Calculated properties

According to HSE06 hybrid DFT, the (100) surface of YTaO4 (Pmn21) (10.6 Å film) (remark: doubtful: the cells may differ in a second way, such as a distortion that only some of them made, so their differences needn't come from the stated change) has a computed bandgap energy of 4.44 eV. Measurements on YTaO4 (P2/c) find an optical gap of 5.1 eV (at an unstated temperature, from absorption and luminescence, on a powder).
According to DFT (PBEsol), gallium-site germanium (Ge_Ga) (site 2 of 2) in As4 Ga2 In3 Sb1 (R3m) (1 in 8) (remark: doubtful) has a total spin moment ms of the cell of 0.376 μ_B and a largest local magnetic moment (spin contribution) of 0.048 μ_B.
According to DFT-LDA, tin-site aluminum (Al_Sn) in Hf2 S3 Se3 Sn1 (P3m1) (1 in 4) (remark: doubtful) has a total spin moment ms of the cell of 0.001 μ_B and a largest local magnetic moment (spin contribution) of 0.000 μ_B.
At the DFT-LDA level, the (10-10) surface of Mg3Y3AgZn2 (P-62m) (12.9 Å film) shows an electronic DOS in a window of about ±0.2 eV centered on the Fermi energy of 1.089 states/eV per atom.
According to HISS, the (010) surface of HgZnSe2 (Cm) (6.2 Å film) (remark: doubtful: it includes the strain energy of another functional's geometry) has a surface energy σ of 0.31 J m⁻².
According to DFT (PBEsol), the (100) surface plane of iridium nickel boride (IrNi3B2) (C2/m) (11.3 Å film) has an electronic DOS in a window of about ±0.2 eV centered on the Fermi energy of 0.532 states/eV per atom.
According to r²SCAN+D3(BJ)-ATM, the (001) surface plane of copper zirconium fluoride (CuZrF6) (C2/m) (8.3 Å film) has an ionization potential of 8.57 eV.
At the HSE06 hybrid DFT level, the (10-10) surface plane of Ca-Ir-Rh-Al compound CaIr2RhAl4 (R-3m) (4.9 Å film) shows an electronic DOS in a window of about ±0.2 eV centered on the Fermi energy of 0.392 states/eV per atom.
According to DFT (PBEsol), the (100) surface of Cs2MoOBr5 (I4mm) (3.7 Å film) has a largest local magnetic moment (spin contribution) of 0.434 μ_B.
According to PET-OMAD-S (machine-learned potential), the (110) surface plane of tantalum niobium tungsten carbide (Ta2NbWC4) (P4mm) (4.4 Å film) has a surface energy σ of 1.53 J m⁻².
According to PET-OMat-S (machine-learned potential), the Ca-Mg compound Ca4Mg (I4/m) (remark: without LO-TO splitting) has a top zone-centre optical mode of 174 1/cm.
At the rSCAN level, a neutral Ru vacancy in MgNbRuIr (F-43m) (32-atom cell) shows a computed highest occupied to lowest unoccupied eigenvalue gap of 0.000 eV.
At the SevenNet-l3i5+D3(BJ) (machine-learned potential) level, strontium calcium magnesium oxide (SrCaMg4O6) (C2) shows a heat of formation of -2.73 eV/atom.
At the PET-OMat-S (machine-learned potential) level, gallium-site cadmium (Cd_Ga) in yttrium rhodium gallium germanide (Y2Rh3GaGe4) (P-4m2) (1 in 4) shows a substitutional energy of 0.48 eV.
According to HSE12s, Hf3SnN2 (P63/mmc) has an electronic DOS in a window of about ±0.4 eV centered on the Fermi energy of 0.236 states/eV per atom.
According to HSE06 hybrid DFT, the (111) surface plane of Rh-Ni compound RhNi3 (Pm-3m) (8.2 Å film) has a computed bandgap energy of 0.00 eV.
At the HSE06 hybrid DFT level, a (10-10)-oriented slab of V-W compound V2W (about 11 Å thick ({211} on the underlying cubic axes), with Cr for the outermost V) shows a work function of 4.34 eV.
At the r²SCAN+rVV10 level, FeNi5Pt8In2 (Fmmm) (remark: doubtful: it includes the strain energy of another functional's geometry) shows a heat of formation of -0.28 eV/atom.
At the DFT (PBEsol) level, scandium iridium ruthenium arsenide (Sc2Ir3RuAs4) (C222) shows an electronic DOS in a window of about ±0.4 eV centered on the Fermi energy of 0.520 states/eV per atom.
At the r²SCAN+D3(BJ) level, arsenic-site beryllium (Be_As) in As1 S2 Sb2 (C2/m) (1 in 6) shows a lattice constant a of 10.82 Å, a lattice constant b of 3.959 Å, a c of 12.36 Å, a mean dopant–neighbour distance over the 3 closest atoms of 2.350 Å and a volumetric strain based on volume per atom of -0.829 %.
At the r2SCAN meta-GGA level, the (110) surface plane of zirconium molybdenum oxide (ZrMoO4) (I4_1/amd) (3.5 Å film) shows an electron affinity (EA) of 2.86 eV.
According to r2SCAN meta-GGA, LiMgH3 (R-3) has a heat of formation of -0.34 eV/atom.
At the r2SCAN meta-GGA level, nitrogen-site carbon (C_N) (next to 3 Mo and 3 W) in tantalum tungsten molybdenum nitride (TaW2MoN4) (P-6m2) (1 in 16) shows an electronic DOS in a window of about ±0.4 eV centered on the Fermi energy of 0.286 states/eV per atom.
At the PET-OMAD-S (machine-learned potential) level, zirconium-site niobium (Nb_Zr) (14-fold site) in Zr-Ru-Bi compound Zr6RuBi2 (P31m) (1 in 18) shows a substitutional energy of 0.68 eV.
According to WC, Pt substituting for Au in LaAuCu4 (F-43m) (1 in 4) has an electronic DOS in a window of about ±0.4 eV centered on the Fermi energy of 0.475 states/eV per atom.
According to r²SCAN+SOC, copper-site bismuth (Bi_Cu) in CuAu-ordered CuInS2 (P-4m2) (1 in 8) (remark: doubtful: it includes the strain energy of another functional's geometry) has a substitutional energy of 2.47 eV.
According to r2SCAN meta-GGA, the (100) surface of SrCoRuGe2 (I-4m2) (8.2 Å film) has an average nearest-neighbor distance of 2.485 Å, a geometric slab thickness excluding atomic radii of 6.550 Å and a minimum distance between any two atoms of 2.271 Å.
According to DFT (PBEsol), the (11-20) surface plane of Ir-Co-Ag compound Ir2Co3Ag (P3m1) (6.6 Å film) has a work function of 4.66 eV.
At the HSE12s+SOC level, a (100)-oriented slab of Mg-Ag-Cu compound MgAg2Cu (about 10 Å thick ({110} on the underlying tetragonal axes), with Pd for the outermost Ag) (remark: doubtful: the k-mesh, or the interpolation on it, may be too coarse) shows a work function of 3.96 eV.
At the r2SCAN meta-GGA level, C substituting for N in BaZrN2 (I-42d) (6.25% C) shows a lattice constant a of 6.010 Å, a c of 8.700 Å, a mean dopant–neighbour distance over the 2 closest atoms of 2.206 Å and a volumetric strain based on volume per atom of 1.057 %.
According to DFT (PBEsol), the Mn-Cr-Co compound Mn7CrCo (Fmm2) has a cell volume per atom of 10.4 Å3/atom.
At the BLYP level, rubidium manganese iodide (RbMnI3) (P-1) shows a largest local magnetic moment (spin contribution) of 4.346 μ_B.